{"compound": "RuMn3Se8", "space_group": "R-3, rhombohedral", "method": "optB88-vdW", "remark": "doubtful: it includes the strain energy of another functional's geometry", "formation energy [eV/atom]": -0.33}
{"compound": "LuCuS2", "space_group": "P3m1, trigonal", "method": "PET-OMAD-S (machine-learned potential)", "formation energy [eV/atom]": -1.30}
{"compound": "Ba2SrPb3O9", "space_group": "Pm, monoclinic", "method": "MACE-MPA-0 (machine-learned potential)", "formation energy [eV/atom]": -1.81}
{"compound": "Ga2AlNSb2", "space_group": "I-4m2, tetragonal", "method": "DFT (PBE)", "formation energy [eV/atom]": 0.15}
{"compound": "ordered Cd0.2Hg0.8Te", "space_group": "Imm2, orthorhombic", "method": "SevenNet-l3i5 (machine-learned potential)", "formation energy [eV/atom]": -0.23}
{"compound": "B2 RuZr", "space_group": "Pm-3m", "method": "revPBE", "formation energy [eV/atom]": -0.65, "experimental value": "formation enthalpy = -137 kJ/mol (calorimetry)"}
{"compound": "CuPt-ordered InAlP2", "space_group": "R3m", "method": "PW91", "remark": "doubtful: it includes the strain energy of another functional's geometry", "formation energy [eV/atom]": -0.43}
{"compound": "Sc2InYN4", "space_group": "P4/mmm, tetragonal", "method": "DFT (PBEsol)", "formation energy [eV/atom]": -1.41}
{"compound": "ordered Zr0.5Ti0.5SnS4", "space_group": "P2/m, monoclinic", "method": "PBE+D3(BJ)", "formation energy [eV/atom]": -0.96}
{"compound": "Mn2AsCl", "space_group": "P4mm, tetragonal", "method": "DFT (LDA)", "remark": "doubtful: it includes the strain energy of another functional's geometry", "formation energy [eV/atom]": -0.16}
{"compound": "Zn3InGaO6", "space_group": "R3m", "method": "SevenNet-0 (machine-learned potential)", "formation energy [eV/atom]": -1.60}
{"compound": "TaFe6Si6", "space_group": "P6/mmm", "method": "DFT (PBE)", "remark": "not the ground state", "formation energy [eV/atom]": -0.40}